Simulation summary

According to HSE06@PBE, GeSi4C5 (I-4) has a theoretical minimum direct band gap of 3.003 eV.

According to HSE06@PBE, W<sub>2</sub>Mo<sub>2</sub>SeTe<sub>7</sub> (P3m1, #156) (-1% equibiaxial strain in (0001)) has a theoretical minimum direct band gap of 1.385 eV.

According to HSE06@PBE, the magnesium cadmium zinc oxide Mg<sub>2</sub>CdZn<sub>3</sub>O<sub>6</sub> (P3m1, #156) (-1% equibiaxial strain in (11-20)) has a theoretical minimum direct band gap of 2.883 eV.

In the lab, CoSbS (Pbca) shows a band gap of 0.69 eV (polycrystal, Arrhenius slope of the intrinsic resistivity above 700 K). At the PBE0 level, cobalt antimony sulfide (CoSbS) (P2<sub>1</sub>3, #198) shows a theoretical minimum direct band gap of 2.323 eV.

According to HSE06, niobium oxyphosphate (NbPO<sub>5</sub>) (C2/c, #15) has a theoretical minimum direct band gap of 4.312 eV.

At the GW (G0W0 from PBE) level, the lead tin titanium oxide PbSnTi<sub>2</sub>O<sub>6</sub> (P4/mmm, #123) shows a theoretical minimum direct band gap of 2.236 eV.

At the r2SCAN+SOC level, PbBr2 (Pnma) (on the lattice of PbCl2) shows a theoretical minimum direct band gap of 3.014 eV.

At the HSE06 level, SrAl2B2Se7 (R32) shows a theoretical minimum direct band gap of 2.867 eV.

At the r2SCANh level, Ti2Ni2AlP (R3m) shows a theoretical minimum direct band gap of 0.883 eV.

According to LDA, Y2InGaS6 (P-6m2) (at 16 GPa) has a theoretical minimum direct band gap of 0.628 eV.

At the GW (G0W0 from PBE) level, AlBNP (P3m1, #156) shows a theoretical minimum direct band gap of 2.337 eV.

At the r2SCAN level, the yttrium indium aluminum nitride Y<sub>3</sub>In<sub>2</sub>AlN<sub>6</sub> (P4mm, #99) shows a theoretical minimum direct band gap of 0.991 eV.